Calculated properties

| crystal | space group | case | functional | remark | result | lab value |
|---|---|---|---|---|---|---|
| ReWSe4 | #187 | - | r²SCAN | - | mean density of states in a window of roughly ±0.2 eV centred on E_F 0.366 states/eV per atom; spin polarization near the Fermi level 75.40 %; largest atomic spin magnetic moment 0.897 Bohr magnetons | - |
| ZnSnO2 | #99 | - | PW91 | - | theoretical smallest direct gap 1.843 eV | - |
| alpha-quartz BeF2 | #152 | -0.75% isotropic strain within the (0001) plane | GW (G₀W₀@PBE) | - | theoretical electronic band gap 13.0 eV | - |
| TiHfSO | #156 | - | PBE | doubtful: it includes the strain energy of another functional's geometry | formation energy from the elements -1.8 eV/atom | - |
| SnSSe | #11 | - | PBE+D3(BJ) | - | formation energy from the elements -0.4 eV/atom | - |
| Pb2ZrTiO6 | Amm2 | +4.5% biaxial strain in the (001) plane, other dimensions held | MACE-MPA-0 (machine-learned potential) | - | strain energy per atom 48.75 meV per atom; ⟨σ_∥⟩ (tension positive) 10.89 GPa | - |
| Ga3Pd2La | #191 | - | PBEsol | - | lattice parameter a 5.393 Å; lattice constant c 4.267 Å; theoretical density 8.667 g cm⁻³; average nearest-neighbor distance 2.720 Å | a = 5.444, c = 4.276 Å (diffraction) |
| HfZrNb2O8 | P2/m | - | PBE | - | V/N 11 Å3/atom | - |
| In7P | #187 | - | PBE | - | V/N 26 Å3/atom | - |
| CdMgSTe | #156 | +3% isotropic strain within the (0001) plane | PW91 | without LO-TO splitting | ω_max(Γ) 327 cm-1 | - |
| CuNiCo | #44 | - | EAM (force field) | - | incompressibility 162 GPa | - |
| MoHfCN | #174 | pressure: 12 GPa | MACE-MPA-0 (machine-learned potential) | - | V/N 11 Å3/atom | - |
| Sn3GeSi2N8 | Pm | +1.5% biaxial strain in the (100) plane, other dimensions held | r²SCAN | - | average nearest-neighbor distance 1.852 Å; d_min(Ge–first shell) 1.840 Å; first-shell Ge bond distance (max.) 1.895 Å | - |
| AlIn3Sb3As | #160 | - | PBE | - | single-crystal elastic constant C44 18.75 GPa; VRH Poisson's ratio 0.281; empirical Vickers hardness estimate 3.245 GPa; polycrystalline longitudinal sound velocity 3.719 km/s; polycrystalline shear wave velocity 2.053 km/s; Debye temperature from elastic constants 212.2 K | - |
| TaTe2 | - | freestanding sheet | PBEsol | - | mean density of states in a window of roughly ±0.2 eV centred on E_F 0.677 states/eV per atom | - |
| Ti3NbSi4 | #6 | - | PET-MAD-S 1.6 (machine-learned potential) | - | lowest optical-branch frequency at the BZ center (negative for an imaginary mode) 159.8 cm-1 | - |